| Compound | Space group | Method | Volume [Å³/atom] | experiment |
|---|---|---|---|---|
| ThBeSi3 | I4mm | DFT (r2SCAN) | 16.7 | - |
| TaBeAl3C4 | P-3m1 | DFT (r2SCAN) | 10.8 | - |
| CoCuBe2 | P4/mmm | DFT (r2SCAN) | 8.9 | - |
| AgSbPoI2 | R3m | HSE06+D3 | 32.5 | - |
| CsTl(NO3)2 | P-6m2 | DFT (r2SCAN) | 18.2 | - |
| RbCrO2 | R-3m | r²SCAN+U+rVV10 | 12.9 | - |
| lead molybdate | Pmn21 | DFT (r2SCAN) | 16.5 | PbMoO4 (I41/a): volume 14.90 Å³/atom (diffraction) |
| LiMoBeB3 | P3m1 | DFT (r2SCAN) | 9.6 | - |
| SrSnP | P4/nmm | DFT (r2SCAN) | 28.7 | - |
| HfAuGa | P-6m2 | DFT (r2SCAN) | 18.1 | - |
| rubidium tetrafluoroaluminate | P4/mmm | r²SCAN+rVV10 | 13.8 | volume 14.07 Å³/atom (diffraction) |
| MgAuSb | F-43m | DFT (r2SCAN) | 22.6 | - |